{"compound": "GaAs", "space_group": "P42/mnm", "system": "+3.6% biaxial strain in the (001) plane, other dimensions held", "method": "DFT-r2SCAN", "remark": "without LO-TO splitting", "highest-frequency Γ mode without LO–TO splitting [cm-1]": 260, "measured": "unstrained GaAs (F-43m): highest zone-centre phonon 269.1 cm⁻¹ (polycrystal, 295 K, micro-Raman)"}
{"compound": "InGaO3", "space_group": "Cmc21", "system": "+1.5% uniaxial strain along [100]", "method": "r2SCAN+D3(BJ)", "remark": "without LO-TO splitting", "highest-frequency Γ mode without LO–TO splitting [cm-1]": 717}
{"compound": "Pt₂HfGe₂", "space_group": "I4/mmm", "method": "DFT-PBEsol", "remark": "without LO-TO splitting", "highest-frequency Γ mode without LO–TO splitting [cm-1]": 338}
{"compound": "K3RbBeP2", "space_group": "R3m", "method": "DFT-r2SCAN", "remark": "without LO-TO splitting", "highest-frequency Γ mode without LO–TO splitting [cm-1]": 868}
{"compound": "Ta₄Nb₄MnFe", "space_group": "Cmmm", "system": "uniaxially strained by +0.8% along [010]", "method": "DFT-r2SCAN", "remark": "without LO-TO splitting", "highest-frequency Γ mode without LO–TO splitting [cm-1]": 261}
{"compound": "SnGeSb₂S₅", "space_group": "R3m", "method": "rVV10", "remark": "without LO-TO splitting", "highest-frequency Γ mode without LO–TO splitting [cm-1]": 276}
{"compound": "MgTiO₃", "space_group": "Cmcm", "system": "fixed MgSiO₃ cell", "method": "DFT-HSE06", "remark": "without LO-TO splitting", "highest-frequency Γ mode without LO–TO splitting [cm-1]": 915, "measured": "unstrained MgTiO3 (R-3): highest zone-centre phonon 714 cm⁻¹ (powder, 293 K, Raman spectroscopy)"}
{"compound": "CuAl2-type Ta₂Ni", "system": "(001) in-plane biaxial strain of -3%", "method": "DFT-PBEsol", "remark": "without LO-TO splitting", "highest-frequency Γ mode without LO–TO splitting [cm-1]": 313}
{"compound": "wurtzite MgTe", "system": "+4.5% shear, axes [112̄0] and [0001]", "method": "DFT-r2SCAN", "remark": "without LO-TO splitting", "highest-frequency Γ mode without LO–TO splitting [cm-1]": 265}
{"compound": "Ag₂Ga₂SSe₃", "space_group": "C2", "system": "(001) in-plane biaxial strain of -0.8%", "method": "DFT-PBEsol", "remark": "without LO-TO splitting", "highest-frequency Γ mode without LO–TO splitting [cm-1]": 335}
{"compound": "CdB₂SiO₆", "space_group": "R3̄", "method": "revPBE0", "remark": "without LO-TO splitting", "highest-frequency Γ mode without LO–TO splitting [cm-1]": 1269}
{"compound": "BaFeO₃", "space_group": "Pm3̄m", "system": "(001) in-plane biaxial strain of -1.5%", "method": "DFT-r2SCAN", "remark": "without LO-TO splitting", "highest-frequency Γ mode without LO–TO splitting [cm-1]": 475}